According to PBEsol+D3(BJ), the (110) surface of beta-HgS [F-43m] (10.4 Å film) has an ionization energy of 5.6 eV. As measured, HgS (phase not stated) has an ionisation energy of 5.9 eV (photoelectric threshold). At the RPBE level, a thin film exposing the (111) face of AuBi2 (ca. 8 Å thick, outermost bismuth exchanged for silver) shows a work function of 4.3 eV. At the HSE06 level, the (100) surface of Al2CO [Ima2] (7.9 Å film) shows an ionization energy of 5.4 eV. According to WC, a thin film exposing the (110) face of TiH2 (approximately 8 Å thick) has a work function of 2.8 eV. At the PBEsol level, a neutral silver vacancy in Mg6AuAg [P4/mmm, #123] (32-atom simulation cell) shows a mean outward shift of the defect site's first shell of neighbours of 0.051 Å and a largest shift of a host atom of 0.097 Å. According to HSE06@PBE, a sheet of Sn2S3Se [Pm] (1 layer) has a computed band gap of 1.8 eV. At the PET-OMat-S (machine-learned potential) level, neutral sulfur on the tungsten site in a sheet of WSSe (36-atom cell, chemical potentials of the pure elements) shows a formation energy of 5.6 eV. At the SevenNet-0 (machine-learned potential) level, NaNbO3 [R3c, #161] shows a volume of 13 Å³ per atom. Experimentally, it has a volume of 11.93 Å³/atom (84 K, diffraction).